compound; symmetry; case; method; remark; result; experimental value
BaCuF₄; Cmc2₁, No. 36; +2% strain applied along the [100] axis; GGA-PBEsol; -; calculated band gap 0.00 eV; -
Sr₂NbZrO₆; P4/mmm, No. 123; -; AM05; doubtful: it includes the strain energy of another functional's geometry; E_f -3.00 eV per atom; -
BaSrHf₂O₆; Imm2, No. 44; P = 20 GPa; vdW-DF-C09; -; volume per atom 12.7 A^3/atom; -
zinc sulfide; P6₃/mmc, No. 194; -; r²SCAN; -; calculated minimum direct band gap 2.200 eV; ZnS (β, F-43m): band gap = 3.6 eV (0 K)
ordered GaP₀.₄As₀.₆; R3m, No. 160; ε_biax = -4.5% in the (0001) plane, all other strains zero; GGA-PBEsol; -; "orientationally averaged effective hole mass (harmonic average) 0.179 mₑ; strain energy 59.47 meV per atom; average of the two in-plane principal stresses (tension taken as positive) -10.61 GPa"; -
WTi₃Si₄; Pmm2, No. 25; biaxial ε∥ = +0.5%, (010) plane; GGA-PBEsol; -; calculated band gap 0.00 eV; -
2H-copper aluminum oxide; -; biaxial ε∥ = -1.2%, (0001) plane; GGA-PBEsol; -; static dielectric constant 9.6; unstrained CuAlO2 (R-3m): static permittivity = 5.5 (single crystal, along c, polarized infrared reflectance)
SbSI; Pnma; +2.25% uniaxial strain along [001]; PET-OMAD-S+D3(BJ) (machine-learned potential); -; "strain energy 1.165 meV per atom; σ_uniaxial (tensile > 0) 0.617 GPa"; -
SiO2; I41/amd; -; B3LYP; -; calculated band gap 8.27 eV; SiO2 (phase not stated): band gap = 9.0 eV (indirect)
AuAlTeSe; P4/nmm, No. 129; biaxial ε∥ = -1.5%, (001) plane; rev-vdW-DF2; -; "lattice parameter a 3.767 Å; c-axis lattice parameter 13.08 Å; ρ_calc 7.704 g/cm³; average nearest-neighbour interatomic distance 2.613 Å; distance from gold to the closest atom in its first coordination shell 2.664 Å; longest Au–X distance (X = first-shell neighbor) 2.664 Å"; -
LiAuIn2Se4; I-4; -; GGA-PBEsol; -; calculated band gap 0.29 eV; -
HfTiN2Cl2; Pmm2; -; DFT-LDA; doubtful; electron effective mass 0.44 mₑ; -
barium chloride; Pnma, No. 62; biaxial ε∥ = -3.6%, (001) plane; GGA-PBEsol; -; calculated minimum direct band gap 4.568 eV; -
antimony; Fm3̄m, No. 225; -; GGA-PBE; -; "ρ_calc 7.372 g/cm³; average nearest-neighbour interatomic distance 3.385 Å; lattice parameter a 4.787 Å; average nearest-neighbor distance at the 12-coordinate Sb site 3.385 Å"; "a = 4.61 Å (diffraction); Sb (grey, R-3m): density = 6.68 g/cm³ (293 K)"
CoTiNi₂Ge₄; Pm, No. 6; biaxial ε∥ = +1%, (100) plane; r²SCAN; -; calculated band gap 0.00 eV; -
CrSn₉O₂₀; C2/m, No. 12; -; PBE+U; -; maximum atom-resolved spin moment 2.230 μB; -
sodium disulfide; F4̄3m, No. 216; -; GGA-PBEsol; -; volume per atom 30.5 A^3/atom; NaS (R-3m): volume = 26.23 Å³/atom (diffraction)
sodium lanthanum titanate; I4̄2m, No. 121; -; GGA-PBEsol; -; volume per atom 11.4 A^3/atom; -
PtIrGeSi; Pmn2₁, No. 31; -; GGA-PBE; -; E_f -0.57 eV per atom; -
barium disilicide; P6/mmm, No. 191; -; SevenNet-0 (machine-learned potential); -; volume per atom 25.7 A^3/atom; volume = 26.87 Å³/atom (diffraction)
Sr₂FeSnO₆; P4/mmm, No. 123; -; DFT-LDA; doubtful: it includes the strain energy of another functional's geometry; E_f -2.57 eV per atom; -
beta-lithium gallate; -; biaxial ε∥ = +0.5%, (010) plane; mBJ; -; calculated band gap 5.31 eV; unstrained LiGaO2 (Pna21): band gap = 5.6 eV (powder, optical band gap)
LiPtIn₂; Fm3̄m, No. 225; -; vdW-DF-cx; -; compression modulus 87 GPa; -
NiCu₂Ag; P4/mmm, No. 123; -; PET-OMat-S (machine-learned potential); -; E_f 0.13 eV per atom; -